{"formula": "cubic ZrO2", "sg": "Fm-3m", "xc": "rev-vdW-DF2", "ωTO(Γ) [1/cm]": 243, "expt.": "zone-centre TO phonon 354 cm⁻¹ (fluorite)"}
{"formula": "chalcopyrite zinc germanium arsenide", "sg": "I-42d", "xc": "HSE", "calculated bandgap energy [eV]": 1.0, "expt.": "band gap 1.15 eV"}
{"formula": "rock-salt cesium fluoride", "sg": "Fm-3m", "xc": "revPBE+D3", "remark": "of the electrons alone, at long wavelengths", "refractive index n": 1.50, "optical anisotropy Δn": 0.000, "expt.": "refractive index 1.48 (emission peak 390 nm)"}
{"formula": "CaPtO3", "sg": "Cmcm", "xc": "r²SCAN", "E_form [eV per atom]": -1.8}
{"formula": "SiS2-type beryllium bromide", "xc": "rev-vdW-DF2", "a-axis lattice constant [angstrom]": 5.494, "unit cell dimension b [angstrom]": 10.382, "unit-cell parameter c [angstrom]": 5.541, "expt.": "a = 5.569, b = 10.405, c = 5.543 Å (diffraction, on the paper's own axes)"}
{"formula": "C15 ZrCo2", "xc": "DFT-LDA", "average volume per atom [A^3/atom]": 13, "expt.": "volume 13.89 Å³/atom (diffraction)"}
{"formula": "Eu2ZnGe2OS6", "sg": "P-421m", "xc": "BLYP", "remark": "in its own antiferromagnetic order", "magnetic moment per atom [μB/atom]": 0.0}
{"formula": "chromium germanium carbide MAX phase", "xc": "r2SCAN+D4", "Cr spin moment [Bohr magnetons]": 1.98}
{"formula": "Y5Si3", "sg": "P63/mcm", "xc": "revTPSS", "average volume per atom [A^3/atom]": 24}
{"formula": "hexagonal Mn3Ge", "sg": "P63/mmc", "xc": "BLYP", "remark": "in its own antiferromagnetic order", "magnetic moment per atom [μB/atom]": 0.0, "expt.": "Mn3Ge (D0_22, I4/mmm): saturation moment per atom 0.23 μB (298 K, composition Mn3.4Ge)"}
{"formula": "Rh2Si", "sg": "Pnma", "xc": "B3LYP", "average volume per atom [A^3/atom]": 14}
{"formula": "Sr(OH)2 (strontium hydroxide)", "sg": "Pnma", "xc": "MS2", "calculated Eg (direct) [eV]": 4.58}